| Formula | Space group | System | lab value | Functional | Remark | Result |
|---|---|---|---|---|---|---|
| tetragonal dibismuth tetroxide (BiO₂) | I4₁/amd, tetragonal | - | BiO2 (C2/c): optical gap = 2.0 eV (at an unstated temperature) | WC | - | theoretical band gap 0.0 eV |
| Pb2ZrTiO6 | R3m | - | - | DFT (LDA) | - | volume 13 Å³/atom |
| WS2 | - | sheet | - | HSE06@PBE | - | theoretical band gap 2.3 eV |
| cubic VGa₃ | Pm3̄n, cubic | - | - | r²SCAN+rVV10 | not the ground state; doubtful | volume 16 Å³/atom |
| Mg3CuO4 | P2/m | - | - | DFT-PBE | - | bulk modulus 154 GPa |
| orthorhombic MoAg | Cmmm, orthorhombic | -1.6% equibiaxial strain in (100) | - | DFT-PBE | - | density of states within about 0.2 eV of the Fermi level 0.704 states/eV per atom; mean Fermi velocity 5.615 10⁵ m/s; mean in-plane stress, positive in tension -0.638 GPa |
| monoclinic indium(II) selenide | C2/m, monoclinic | - | - | DFT (LDA) | - | volume 25 Å³/atom |
| titanium disulphide (TiS₂) | - | 2D sheet | - | DFT-HSE06 | - | theoretical band gap 0.7 eV |
| orthorhombic ordered Hf₀.₅Zr₀.₅O₂ | Cmmm, orthorhombic | +1% strain applied along the [100] axis | Hf0.5Zr0.5O2 (ferroelectric orthorhombic, Pca21): static permittivity = 40 (film, 10 nm, C-V measurement) | DFT-PBEsol | - | static permittivity 31 |
| Li2ThN2 | P-3 | at 6 GPa | - | DFT-r2SCAN | - | change in volume -4.581 % |
| orthorhombic In₂BSb₃ | Imm2, orthorhombic | - | - | PET-OMat-S (machine-learned potential) | - | volume 29 Å³/atom |
| orthorhombic VCoSi | Pnma, orthorhombic | -1% equibiaxial strain in (001) | - | DFT-PBE | - | theoretical band gap 0.0 eV |
| NiAs-type chromium monoantimonide | P6₃/mmc, hexagonal | - | - | rSCAN | - | net moment 1.5 μB/atom |
| hexagonal MgBi | P6̄m2, hexagonal | +1% equibiaxial strain in (0001) | - | PET-OMAD-S (machine-learned potential) | without LO-TO splitting | top optical phonon 206 cm-1 |
| orthorhombic diniobium pentoxide (Nb₂O₅) | Pbam, orthorhombic | +1.5% biaxial (010) strain at constant perpendicular cell length | unstrained Nb2O5 (amorphous): band gap = 3.4 eV | HSE06@PBE | - | theoretical band gap 4.2 eV |
| rhombohedral LiAsNF | R3m, rhombohedral | - | - | HSE06@PBE | - | theoretical smallest direct gap 3.534 eV |
| hexagonal Na₆GeO | P6̄m2, hexagonal | - | - | DFT-PBE | - | density 2.030 g/cm³; mean distance to the nearest neighbour 2.706 Å; lattice constant a 5.038 Å; lattice constant c 8.435 Å; mean distance from the Ge site to its 5 nearest neighbours 2.865 Å |
| trigonal W₃MoSe₆Te₂ | P3m1, trigonal | +1.5% biaxial (0001) strain at constant perpendicular cell length | - | GLLB-SC | - | mean electron mass 0.67 m_e |
| Ti2PBr | P-6m2 | +2% biaxial strain in the (0001) plane | - | DFT-PBE | - | lattice constant a 3.415 Å; lattice constant c 6.969 Å; density 4.875 g/cm³; mean distance to the nearest neighbour 2.558 Å; shortest distance from P to its first shell of neighbours 2.479 Å; longest distance from P to its first shell of neighbours 2.479 Å |
| triclinic Ca₃Ru₂MnO₉ | P1, triclinic | - | - | PBE+U | - | net moment 0.3 μB/atom |
| Sb₂SSeTe | - | 2D sheet, in-plane ε_xx = ε_yy = +1.5% | - | HSE06@PBE | doubtful | electron affinity 4.2 eV |
| tetragonal ordered RbBr₀.₅Cl₀.₅ | P4/mmm, tetragonal | keeping the Cs₂BrCl lattice | - | DFT-PBEsol | - | theoretical band gap 3.9 eV |
| hexagonal ordered In₀.₅Al₀.₅N | P6̄m2, hexagonal | - | - | MACE-MPA-0 (machine-learned potential) | - | energy of formation -0.3 eV/atom |
| tetragonal perovskite barium lead oxide | - | - | - | AM05 | doubtful: the gap is so narrow that the bands may be crossed or inverted | theoretical smallest direct gap 0.124 eV |
| trigonal PtCu₅ | P3̄m1, trigonal | - | - | EAM (force field) | - | shear modulus (Hill average) 41.33 GPa; Young's modulus (Hill average) 112.7 GPa; elastic constant C11 210.2 GPa; elastic constant C12 111.6 GPa; elastic constant C13 89.98 GPa; elastic constant C33 236.7 GPa |
| Sr3Zr2O7 | I4/mmm | - | - | r²SCAN+rVV10 | - | volume 15 Å³/atom |
| RuSbAs | Pmn21 | - | - | PBEsol+SOC | - | theoretical band gap 0.0 eV |
| orthorhombic ordered Hf₀.₂₅Ti₀.₇₅O₂ | C222, orthorhombic | +3% equibiaxial strain in (010) | - | GFN1-xTB (tight binding) | - | volume 11 Å³/atom |
| KF | Fm-3m | +1% uniaxial strain along [001] | unstrained KF (Fm-3m): volume = 19.11 Å³/atom (diffraction) | r²SCAN+D3(BJ)-ATM | - | volume 19 Å³/atom |
| monoclinic CdZnSn₂Sb₄ | C2, monoclinic | - | - | MACE-MPA-0 (machine-learned potential) | - | volume 34 Å³/atom |
| magnesite (MgCO3) | R-3c | +3% biaxial strain in the (0001) plane, other dimensions held | unstrained MgCO3 (R-3c): static permittivity = 8.1 (291 K, at 200 kHz) | DFT-PBE | - | static permittivity 8 |
| SiGa | Pm-3m | - | - | LDA+SOC | doubtful: it includes the strain energy of another functional's geometry | energy relative to the I-4m2 structure 138.3 meV/atom |